First-principles data

Compound, Symmetry, Case, Functional, Remark, Volume [Å³/atom], expt.
intermetallic MnCo2Sn, "P4/mmm, No. 123", -, PBEsol, -, 12.9, MnCo2Sn (Fm-3m): volume = 13.57 Å³/atom (diffraction)
HfTiCN, "C2/m, No. 12", -, PBEsol, -, 10.7, -
intermetallic Zr4CoRh, "P4/mmm, No. 123", 1/1 SL, MACE-MPA-0 (machine-learned potential), -, 19.1, -
TlLiBr2Cl2, "Cm, No. 8", 1/1 SL, r2SCAN+D3(BJ), -, 26.0, -
Zr2Hf2C2SeS, "P-6m2, No. 187", 1/1 SL, N12, -, 14.9, -
intermetallic Pd4Al3Ga3, "P2/c, No. 13", 2/2 SL, PBEsol, -, 15.9, -
Zn2PbBaSb2F2, "P4mm, No. 99", 1/1 SL, r2SCAN, -, 23.2, -
LiLa2AuO2TeS, Pmm2, 1 + 1 superlattice, r2SCAN, -, 19.9, -
Al2GaInN3P, "R3m, No. 160", 2/2 SL, SevenNet-l3i5 (machine-learned potential), -, 13.7, -
Ga2PSb, Cm, -, AM05, -, 24.6, -
intermetallic Sc4Cu2ZnAl, "R-3m, No. 166", -, PBEsol, -, 17.6, -
Mo2BC2, Imm2, -, PBEsol, -, 9.1, -
Fe6SiGe, "P-4m2, No. 115", 2/2 SL, HSE06, doubtful, 12.5, -
MoFeIr2, P4/mmm, -, optPBE-vdW, -, 13.9, -
intermetallic VZnGa2, "I-4m2, No. 119", -, PBEsol, -, 14.1, -
Zr3Ti3Sn2, P-6m2, 1 + 1 superlattice, MACE-MPA-0 (machine-learned potential), -, 20.0, -
Ba2MgZnN (barium magnesium zinc nitride), "P4/mmm, No. 123", -, PBEsol, -, 26.5, -
intermetallic InSn, "P4/mmm, No. 123", 3/3 SL, PET-OMat-S (machine-learned potential), doubtful: it relaxed to a cell whose proportions differ from the given one's by over 8%, 28.1, -
intermetallic Cu3Ag3Al2, "Pmm2, No. 25", 1/1 SL, SevenNet-l3i5 (machine-learned potential), -, 14.9, -
intermetallic Cu2Sn, "Pnma, No. 62", -, PBEsol, -, 15.5, -
LaAuO2 (lanthanum gold oxide), "P2/c, No. 13", -, SG4, -, 17.7, -
Sr2Zn2In4SnPb, P4mm, 1 + 1 superlattice, r2SCAN, -, 27.1, -
intermetallic SrAlBi2, "P4/mmm, No. 123", -, r2SCAN+D4, -, 29.2, -
intermetallic TiAu2, "I4/mmm, No. 139", -, optPBE-vdW, -, 17.4, volume = 16.74 Å³/atom (diffraction)
intermetallic ZrTiAl6, "I4mm, No. 107", 1/1 SL, LDA, -, 15.7, -
intermetallic TaMo2, "Fd-3m, No. 227", -, r2SCAN, -, 16.9, -
Pt2InGaSi2 (platinum indium gallium silicide), "P-4m2, No. 115", 1/1 SL, r2SCAN, -, 17.7, -
hcp Ag, P63/mmc, -, EAM (force field), -, 17.2, volume = 17.81 Å³/atom (diffraction)
intermetallic Ir3PtCoNi, "Pc, No. 7", 2/2 SL, PBEsol, -, 13.3, -
Fe4Pt6CoNi, P4/mmm, 1 + 1 superlattice, r2SCAN, -, 13.7, -
FeCoC (iron cobalt carbide), "P21212, No. 18", 2/2 SL, HSEsol, doubtful: the cell isn't fully relaxed, 9.2, -
HgCdSe2 (mercury cadmium selenide), "I-42d, No. 122", -, BLYP, -, 31.3, -